Computed values

Calculations on silver zinc phosphate (AgZnPO4) in I-4 (+1.6% biaxial strain in the (001) plane) with DFT-HSE06 yield a volume of 14.6 Å³/atom. Experiment gives unstrained AgZnPO4 (P21/c) a volume of 14.08 Å³/atom (296 K, diffraction).